First-principles data

At the r2SCAN+D3(BJ) level, H2SeO3 [P1] shows a longest center-to-vertex distance in the O coordination polyhedron of 1.719 Å. At the DFT (LDA) level, rhombohedral MgZn [R-3m] (pressurized to 5 GPa) shows a density of electronic states g(E) within roughly 0.2 eV on either side of the Fermi level of 0.344 states/eV per atom, an average Fermi velocity of 12.06 10⁵ m/s and a ΔH relative to the CsCl structure type of 113.3 meV atom⁻¹. According to PBE+D3(BJ), hexagonal W3ZrSe8 [P-6m2] has a mass density of 8.469 g cm⁻³, an avg. NN distance r_NN of 2.572 Å, an a of 3.364 Å, a lattice parameter c of 25.50 Å and an average of the 6 shortest interatomic distances from the Zr site of 2.638 Å. According to PET-OMAD-S (machine-learned potential), InGa4N3As2 [R3m] has an elastic tensor component C44 of 39.79 GPa. According to DFT-PBEsol, tetragonal InBiOTe [P4/nmm] has a mean atomic volume of 23 Å3/atom. According to MACE-MPA-0 (machine-learned potential), tetragonal In2ClBr [P4/mmm] has a lowest Γ-point phonon frequency excluding acoustic modes (imaginary reported as negative) of -42.71 cm^-1. According to MACE-MPA-0 (machine-learned potential), ZnSnO2 [P21/m] (remark: doubtful: it includes the strain energy of another functional's geometry) has a formation energy per atom of -1.3 eV atom⁻¹. At the DFT-PBE level, cubic TiTaRu2 [Fm-3m] (pressurized to 3 GPa) shows an average Fermi velocity of 3.464 10⁵ m/s. At the MACE-MPA-0 (machine-learned potential) level, monoclinic Ta3NbO10 [Pm] shows a formation energy per atom of -3.0 eV atom⁻¹. According to DFT-PBEsol, trigonal Ge3Si [P3m1] (-1.2% uniaxial strain parallel to [1-100]) has an a of 3.928 Å, a lattice parameter c of 13.07 Å, a mass density of 4.642 g cm⁻³, an avg. NN distance r_NN of 2.414 Å, a d_min(Ge–first shell) of 2.405 Å and a longest center-to-vertex distance in the Ge coordination polyhedron of 2.469 Å. According to rev-vdW-DF2, trigonal ScGe2SbTe5 [P3m1] (under biaxial strain of +1% in the (0001) plane) has a mean atomic volume of 30 Å3/atom. At the PET-OMat-S (machine-learned potential) level, orthorhombic magnesium aluminium oxide (MgAl2O4) [Imma] (under biaxial strain of +2.4% in the (010) plane, other dimensions fixed) shows a strain-induced change in total energy of 15.76 meV atom⁻¹ and a half-trace of the in-plane stress tensor (compression negative) of 10.37 GPa. At the SCAN level, orthorhombic TaNb3N4 [Pmm2] (remark: doubtful) shows an orientationally averaged effective hole mass (harmonic average) of 0.227 mₑ. According to DFT (LDA), C11b Ti2Pd has a density of electronic states g(E) within roughly 0.2 eV on either side of the Fermi level of 0.669 states/eV per atom and an average Fermi velocity of 4.000 10⁵ m/s. Experiment gives Au2Ga (Cmc21) a volume of 16.81 Å³/atom (diffraction). According to LAK, Au2Ga [I4/mmm] has a mean atomic volume of 19 Å3/atom. At the CHGNet 0.3.0 (machine-learned potential) level, rhombohedral CdHgSeTe [R3m] (pressurized to 1 GPa) (remark: without LO-TO splitting) shows a highest Γ-point phonon frequency of 142 cm^-1. According to SevenNet-l3i5+D3(BJ) (machine-learned potential), orthorhombic BaHfGe2O7 [Imma] (remark: without LO-TO splitting) has a highest Γ-point phonon frequency of 828 cm^-1. According to DFT-PBEsol, rhombohedral Cu3AsSe3 [R3c] (remark: doubtful: the gap is so narrow that the bands may be inverted) has a conduction-band effective mass of 0.34 mₑ. At the PBE+D3(BJ) level, monoclinic PtZrTaNbS8 [P2/m] shows a mean atomic volume of 19 Å3/atom. At the PET-OMat-S (machine-learned potential) level, orthorhombic Al2PAs [Pmn21] (remark: without LO-TO splitting) shows a highest Γ-point phonon frequency of 419 cm^-1. At the MACE-MPA-0 (machine-learned potential) level, Nb4S6SeTe [P3m1] (remark: doubtful: it includes the strain energy of another functional's geometry) shows a formation energy per atom of -0.9 eV atom⁻¹. Measurements on HgTe (F-43m) find a volume of 33.70 Å³/atom (diffraction). At the DFT-PBEsol level, cinnabar mercury(II) telluride [P3121] shows a mean atomic volume of 30 Å3/atom. According to SevenNet-0 (machine-learned potential), orthorhombic Ba2CaFeO4 [Pmmm] has a K_0 of 70 GPa. According to DFT-PBE, trigonal TaWC [P3m1] has a ρλ perpendicular to the c-axis of 11.78 10⁻¹⁶ Ω m² and a c-axis resistivity–mean free path product of 9.972 10⁻¹⁶ Ω m².